Simulation summary

[r2SCAN meta-GGA] Cu4HfSc5 (P4/mmm, no. 123): V/N = 18 Å3/atom
[r2SCAN meta-GGA] La2Ba2O5 (P21/c, no. 14): V/N = 18 Å3/atom
[OFR2] RhPbRbF6 (F-43m, no. 216), at p = 4 GPa: V/N = 13 Å3/atom
[optB86b-vdW] monteponite (CdO), biaxially strained by -0.8% in the (001) plane: V/N = 13 Å3/atom [observed: unstrained CdO (Fm-3m): volume 12.95 Å³/atom (diffraction)]